Calculated properties

CuAlAsBr (I212121); DFT-LDA (remark: doubtful: it includes the strain energy of another functional's geometry); formation enthalpy -0.28 eV/atom
Mo1 Te2, two-dimensional crystal; HSE06 hybrid DFT; EA 3.66 eV
α-Ti (#194); DFT (PBE); a-axis lattice constant 2.934 Å; c-axis length 4.641 Å; crystal density 4.595 g/cm³; ⟨dNN⟩ 2.873 Å; shortest bond length from Ti to its first coordination sphere 2.873 Å; first-shell Ti bond distance (max.) 2.934 Å [experimental value: a = 2.95, c = 4.68 Å (hcp, 298 K), density = 4.5 g/cm³ (wire)]
Sn3Ge2Pb9 (R3m); PET-OMat-S (machine-learned potential); formation enthalpy 0.23 eV/atom
SnGeSiN4 (Pm), +1% biaxial strain in the (001) plane; DFT (PBE); a-axis lattice constant 8.288 Å; b lattice parameter 3.177 Å; c-axis length 8.239 Å; crystal density 4.853 g/cm³; ⟨dNN⟩ 1.830 Å; shortest bond length from Sn to its first coordination sphere 1.999 Å
Mo7 N8 W1 (#8), P = 3 GPa; DFT (PBE); first-shell W bond distance (max.) 2.175 Å; volume change -0.889 %
Pb1 Se8 Ta2 Ti1 (#8), under biaxial strain of +2.4% in the (001) plane, other dimensions fixed; DFT (PBEsol); ⟨dNN⟩ 2.476 Å; shortest bond length from Se to its first coordination sphere 2.362 Å; first-shell Se bond distance (max.) 2.688 Å
anatase TiO₂ (#141), applied [100]–[001] shear of +3%; GFN1-xTB (tight binding); lowest optical-branch frequency at the BZ center (negative for an imaginary mode) -105.7 cm⁻¹
La1 O4 Ta1 (#13); AM05; theoretical minimum direct energy gap 4.061 eV
R8 Ge, +2% (0001) biaxial strain; DFT (PBE); relative change in the (0001) interplanar spacing -1.173 %
Al2 Ga1 In1 O6 (#146), +0.8% (0001) biaxial strain; DFT (PBE); V/N 10.2 Å3/atom
Cd4S3Te (Cm); mBJ; me* 0.23 mₑ
zinc-blende CdTe (#216); PBEsol+D3(BJ); V/N 33.2 Å3/atom [experimental value: volume = 34.01 Å³/atom (diffraction)]
wurtzite AlP (#186), P = 1 GPa; DFT (PBEsol) (remark: without LO-TO splitting); maximum zone-center phonon frequency (no LO-TO splitting) 439 cm⁻¹
Pt1 S2 (#205); GFN1-xTB (tight binding); density of electronic states g(E) within roughly 0.4 eV on either side of the Fermi level 0.543 states/eV per atom; energy relative to the 1T phase -173.6 meV per atom
Al5 Ta1 (#167), uniaxial strain ∥ [0001]: +0.75%; EAM (force field) (remark: doubtful: it relaxed to a cell whose proportions differ from the given one's by over 8%); elastic strain energy 0.230 meV per atom; axial stress under uniaxial loading (tensile positive) 0.607 GPa
As2 O1 Sr4 (#139); r2SCANh; theoretical Eg 2.05 eV
Ba2 O6 Sn1 Zr1 (#123); DFT (PBE) (remark: doubtful); hole effective mass (harmonic mean over directions) 1.248 mₑ
Mo1 Se4 V1 (#187), fixed NbMoSe₄ cell; PBE+D3(BJ); density of electronic states g(E) within roughly 0.2 eV on either side of the Fermi level 0.235 states/eV per atom; spin polarization near the Fermi level -41.98 %; largest single-site spin moment (m_max) 0.892 μ_B
Ga3P2As (P3m1), on the lattice of In3P2As; GFN1-xTB (tight binding); modulus of rigidity (Hill average) 26.03 GPa; Young's modulus (Voigt–Reuss–Hill average) 59.63 GPa; elastic constant C11 64.24 GPa; elastic constant C12 11.55 GPa; elastic constant C13 8.47 GPa; elastic constant C33 66.90 GPa
Hg1 I4 Zn1 (#115), uniaxial strain ∥ [100]: -2.4%; PBE+D3(BJ); c-axis length 12.71 Å; crystal density 5.735 g/cm³; ⟨dNN⟩ 2.728 Å; shortest bond length from I to its first coordination sphere 2.633 Å; first-shell I bond distance (max.) 2.819 Å; ⟨ε⊥⟩ 0.663 %
C1 Mg3 O1 (#67), P = 8 GPa; DFT-LDA; V/N 12.5 Å3/atom
S2 Se2 Sn1 Ti1 (#156); DFT-LDA; density of states at the Fermi level 0.630 states/eV per atom
O9 Pb3 Sn1 Ti2 (#8); DFT (PBEsol); crystal density 8.452 g/cm³; ⟨dNN⟩ 2.030 Å; a-axis lattice constant 9.944 Å; b lattice parameter 5.600 Å; c-axis length 6.918 Å; β angle of the conventional unit cell 91.64 degrees
HgZnTe2 (R-3m); DFT (PBEsol); crystal density 8.719 g/cm³; ⟨dNN⟩ 2.872 Å; a-axis lattice constant 4.111 Å; c-axis length 20.34 Å; mean bond length between the Hg site and its 6 nearest neighbours 3.017 Å
Na2BiSbO6 (R3), +1% biaxial strain in the (0001) plane; PET-OMat-S (machine-learned potential); elastic strain energy 2.041 meV per atom; half-trace of the in-plane stress tensor (compression negative) 2.243 GPa
Ge4N4OS (Cm); HSE06@PBE; theoretical Eg 4.12 eV
CuAu-ordered InGaP₂ (#115); B3LYP; theoretical minimum direct energy gap 1.871 eV [experimental value: Ga0.5In0.5P (alloy, F-43m): band gap = 1.98 eV]
As2 Ga5 P3 (#160); r2SCAN+D3(BJ); V/N 20.9 Å3/atom
Fe1 Mn1 Ni2 (#65), +2.4% (100) biaxial strain; revTPSS; density of electronic states g(E) within roughly 0.4 eV on either side of the Fermi level 0.910 states/eV per atom; largest single-site spin moment (m_max) 3.068 μ_B
Cd5 S2 Se2 Te1 (#119); PET-OMAD-S+D3(BJ) (machine-learned potential); incompressibility 57 GPa
alpha-Si₃N₄ (#159); PET-OMat-S+D3(BJ) (machine-learned potential); formation enthalpy -1.28 eV/atom [experimental value: formation enthalpy = -828.7 kJ/mol (powder, 298.15 K, fluorine combustion calorimetry)]